tetragonal Mn₄OSe₃ (space group #115); r2SCAN+rVV10; E_f -1.13 eV atom⁻¹
cubic Au₂K (space group #227); r²SCAN; E_f -0.33 eV atom⁻¹
triclinic Mn₃Cu₂F₁₀ (space group #2); r2SCAN+U; density 4.54 g/cc
trirutile FeNiLiF₆ (space group #102); r2SCAN+U; calculated lowest direct bandgap 3.56 eV
triclinic AgBaP₇ (space group #2); r²SCAN; E_f -0.35 eV atom⁻¹
tetragonal BaTl₃Cl₅ (space group #139); a fit to the RPA's screening (on r2SCAN's bands); inverse screening length 1.22 Å⁻¹
orthorhombic BiLaS₃ (space group #62); GGA-PBE; average volume per atom 25.5 Å^3/atom
hexagonal AgRbC₂ (space group #187); a fit to the RPA's screening (on r2SCAN's bands); inverse screening length 1.09 Å⁻¹
tetragonal Pb₄RhCs₃ (space group #123); r²SCAN; density 5.47 g/cc; energy relative to competing phases 90 meV per atom; cohesive energy (E_coh) 2.60 eV atom⁻¹; D(EF) 0.68 per eV per atom
orthorhombic BaLiBr₃ (space group #62); HSE; calculated lowest direct bandgap 4.91 eV
orthorhombic VKBr₃ (space group #74); r2SCAN+U+rVV10; maximum altermagnetic spin splitting 0.06 eV; mean altermagnetic band splitting 0.009 eV; energy gain of the most stable altermagnetic configuration over the lowest non-altermagnetic one 3.9 meV per magnetic atom
triclinic TlIF₆ (space group #1); r²SCAN; density 5.11 g/cc; cohesive energy (E_coh) 2.80 eV atom⁻¹
orthorhombic Cd₂GeSe₄ (space group #31); HSEsol; average volume per atom 27.1 Å^3/atom
SrTa2O6 (space group P4/mmm); r²SCAN; calculated lowest direct bandgap 2.81 eV; vs experiment: SrTa2O6 (orthorhombic, Pnma): band gap 4.4 eV
rhombohedral TiZrMg₂O₆ (space group #146); r²SCAN; density 4.33 g/cc; energy relative to competing phases 39 meV per atom; cohesive energy (E_coh) 6.38 eV atom⁻¹
BiHgOS (space group C2/m); r2SCAN+rVV10; E_f -0.74 eV atom⁻¹
vacancy-ordered double perovskite cesium zirconium iodide; r²SCAN; density 4.49 g/cc; energy relative to competing phases -83 meV per atom; cohesive energy (E_coh) 3.10 eV atom⁻¹
hexagonal AlTlRbF₅ (space group #187); r²SCAN; magnetic moment 0.00 μB per atom
orthorhombic VMgLiF₇ (space group #74); r2SCAN+U; average volume per atom 13.3 Å^3/atom
orthorhombic Pb₂AgSbTe₄ (space group #65); GGA-PBE; magnetic moment 0.00 μB per atom
La2Pt3Pb2Bi2 (space group I-4m2); r2SCAN+rVV10; E_f -0.77 eV atom⁻¹
cubic mercury (space group #229); r²SCAN; average volume per atom 26.9 Å^3/atom; vs experiment: Hg (P21/c): volume 45.13 Å³/atom (diffraction)
orthorhombic CuLa₂SbS₅ (space group #46); GGA-PBE; density 5.30 g/cc; energy relative to competing phases 13 meV per atom; cohesive energy (E_coh) 4.66 eV atom⁻¹
tetragonal HfSr₂S₄ (space group #139); r2SCAN+rVV10; K0 67 GPa